[DFT-r2SCAN] MgZr2Ga2 [P4/mbm, No. 127]: shear modulus = 69.5 GPa, Young's modulus = 171 GPa, Poisson ratio = 0.23, density = 5.96 g/cm³, hydrostatic bulk modulus = 105 GPa, universal anisotropy index = 1.7
[DFT-r2SCAN] FeRh4Cu [P4/mmm, No. 123]: shear modulus = 104 GPa, Young's modulus = 272 GPa, Poisson ratio = 0.30, density = 11.1 g/cm³, hydrostatic bulk modulus = 230 GPa, universal anisotropy index = 0.67
[DFT-r2SCAN] TaOsSb [F-43m]: shear modulus = 83.8 GPa, Young's modulus = 221 GPa, Poisson ratio = 0.32, density = 13.8 g/cm³, hydrostatic bulk modulus = 206 GPa, universal anisotropy index = 0.01
[r²SCAN+rVV10] CsBaVS4 [Pnma, No. 62]: shear modulus = 12.3 GPa, Young's modulus = 31.9 GPa, Poisson ratio = 0.30, density = 3.69 g/cm³, hydrostatic bulk modulus = 26.3 GPa, universal anisotropy index = 0.58
[r²SCAN+rVV10] Ca2SnSe4 [Pnma, No. 62]: shear modulus = 15.0 GPa, Young's modulus = 39.7 GPa, Poisson ratio = 0.32, density = 4.07 g/cm³, hydrostatic bulk modulus = 36.7 GPa, universal anisotropy index = 0.35
[r²SCAN+rVV10] CsGaCl4 [Pnma]: shear modulus = 4.2 GPa, Young's modulus = 11.3 GPa, Poisson ratio = 0.36, density = 3.04 g/cm³, hydrostatic bulk modulus = 13.3 GPa, universal anisotropy index = 2.7
[DFT-r2SCAN] CaIr2Si [I41/amd, No. 141]: shear modulus = 63.8 GPa, Young's modulus = 169 GPa, Poisson ratio = 0.32, density = 10.4 g/cm³, hydrostatic bulk modulus = 158 GPa, universal anisotropy index = 0.19
[DFT-r2SCAN] La2IrSi2 [C2/m, No. 12]: shear modulus = 33.1 GPa, Young's modulus = 87.7 GPa, Poisson ratio = 0.32, density = 7.47 g/cm³, hydrostatic bulk modulus = 80.3 GPa, universal anisotropy index = 0.71
[DFT-r2SCAN] ScAgZn2 [Fm-3m]: shear modulus = 41.3 GPa, Young's modulus = 108 GPa, Poisson ratio = 0.31, density = 7.19 g/cm³, hydrostatic bulk modulus = 96.0 GPa, universal anisotropy index = 2.6
[DFT-r2SCAN] stannite-type copper cobalt tin selenide: shear modulus = 26.8 GPa, Young's modulus = 70.8 GPa, Poisson ratio = 0.32, density = 5.69 g/cm³, hydrostatic bulk modulus = 64.9 GPa, universal anisotropy index = 0.89 [expt.: Young's modulus 60.2 GPa (polycrystal, 97% dense, from ultrasonic speeds of sound), Poisson's ratio 0.3 (stannite, ceramic, 300 K, ultrasonic), density 5.6699 g/cm³ (tetragonal, calculated from X-ray cell), bulk modulus 51.2 GPa (stannite, ceramic, 300 K, ultrasonic)]
[DFT-r2SCAN] CaLaNS [R3m]: shear modulus = 40.1 GPa, Young's modulus = 104 GPa, Poisson ratio = 0.29, density = 4.50 g/cm³, hydrostatic bulk modulus = 84.2 GPa, universal anisotropy index = 0.40
[DFT-r2SCAN] SrPd2In5 [Immm]: shear modulus = 29.3 GPa, Young's modulus = 76.5 GPa, Poisson ratio = 0.31, density = 7.69 g/cm³, hydrostatic bulk modulus = 64.8 GPa, universal anisotropy index = 0.18
[DFT-r2SCAN] Mg3CoAl3Si2 [P-62m]: shear modulus = 37.6 GPa, Young's modulus = 98.1 GPa, Poisson ratio = 0.31, density = 3.05 g/cm³, hydrostatic bulk modulus = 81.7 GPa, universal anisotropy index = 4.9
[DFT-r2SCAN] Ni4Ir [I4/m]: shear modulus = 106 GPa, Young's modulus = 276 GPa, Poisson ratio = 0.31, density = 12.4 g/cm³, hydrostatic bulk modulus = 239 GPa, universal anisotropy index = 0.82
[DFT-r2SCAN] SnO(SO4) [C2/c, No. 15]: shear modulus = 32.3 GPa, Young's modulus = 83.4 GPa, Poisson ratio = 0.29, density = 4.15 g/cm³, hydrostatic bulk modulus = 64.5 GPa, universal anisotropy index = 2.4
[DFT-r2SCAN] Zr4CON2 [P2/m, No. 10]: shear modulus = 141 GPa, Young's modulus = 353 GPa, Poisson ratio = 0.25, density = 7.08 g/cm³, hydrostatic bulk modulus = 236 GPa, universal anisotropy index = 0.27
[DFT-r2SCAN] ZrTi3As4 [P3m1]: shear modulus = 76.6 GPa, Young's modulus = 191 GPa, Poisson ratio = 0.25, density = 6.14 g/cm³, hydrostatic bulk modulus = 126 GPa, universal anisotropy index = 0.67
[r²SCAN+rVV10] Ca3Ni [Cmcm]: shear modulus = 13.3 GPa, Young's modulus = 34.2 GPa, Poisson ratio = 0.28, density = 2.47 g/cm³, hydrostatic bulk modulus = 25.5 GPa, universal anisotropy index = 0.31
[r²SCAN+rVV10] CsDyZnTe3 [Cmcm]: shear modulus = 15.0 GPa, Young's modulus = 37.0 GPa, Poisson ratio = 0.23, density = 5.81 g/cm³, hydrostatic bulk modulus = 21.9 GPa, universal anisotropy index = 1.2 [expt.: density 5.803 g/cm³ (orthorhombic, 153 K, calculated from X-ray cell)]
[r²SCAN+rVV10] Sr4SbPO [I4mm]: shear modulus = 31.7 GPa, Young's modulus = 77.9 GPa, Poisson ratio = 0.23, density = 4.33 g/cm³, hydrostatic bulk modulus = 47.8 GPa, universal anisotropy index = 0.06
[DFT-r2SCAN] VRh6Sn [P4/mmm, No. 123]: shear modulus = 122 GPa, Young's modulus = 313 GPa, Poisson ratio = 0.29, density = 11.5 g/cm³, hydrostatic bulk modulus = 246 GPa, universal anisotropy index = 0.35
[DFT-r2SCAN] CaCu2Al2 [I4/mmm, No. 139]: shear modulus = 37.2 GPa, Young's modulus = 96.4 GPa, Poisson ratio = 0.29, density = 4.15 g/cm³, hydrostatic bulk modulus = 78.2 GPa, universal anisotropy index = 0.24
[DFT-r2SCAN] xifengite (Fe5Si3): shear modulus = 79.9 GPa, Young's modulus = 209 GPa, Poisson ratio = 0.31, density = 6.61 g/cm³, hydrostatic bulk modulus = 180 GPa, universal anisotropy index = 0.94 [expt.: Young's modulus 225 GPa (polycrystal, 273 K, flexural resonance), density 6.46 g/cm³ (Mn5Si3 type), bulk modulus 172 GPa (Synchrotron XRD to 96 GPa)]
[DFT-r2SCAN] Y4NSe2S [P2/m, No. 10]: shear modulus = 63.8 GPa, Young's modulus = 157 GPa, Poisson ratio = 0.23, density = 5.57 g/cm³, hydrostatic bulk modulus = 97.5 GPa, universal anisotropy index = 0.49